crystal  space group  experimental value  method  average volume per atom [Å³/atom]
SrSi  Pnma  SrSi (Cmcm): volume = 27.64 Å³/atom (diffraction)  r2SCAN  27.6
Y2Ru2SnC  Immm  -  PBEsol  19.7
BaSrP2O7  P21  -  r2SCAN+rVV10  15.3
Mg2Rh2PdSn4  P3m1  -  r2SCAN  20.7
Na3H(OH)2  C2/m  -  r2SCAN  10.9
ScIn(AsO4)2  P21/c  -  r2SCAN  13.2
Th3O2N2F2  P-3m1  -  vdW-DF3-opt2  15.6
Ba2Pd2P2H  P21  -  r2SCAN  22.0
HgSnF6  R-3  -  r2SCAN  15.2
Be3Sb2O6  I-43m  -  r2SCAN  11.8
InHf2SbO8  C2/m  -  r2SCAN  12.4
La2NiRu  Pm-3m  -  r2SCAN  22.2
ordered Cs0.4Li0.6F  P321  -  r2SCAN  19.1
NiHg  Pm-3m  NiHg (P4/mmm): volume = 13.98 Å³/atom (diffraction)  PBE  15.6
KPtGe2As  I4mm  -  r2SCAN+rVV10  20.7
Ruddlesden–Popper Cs2PbBr4  -  -  r2SCAN  45.4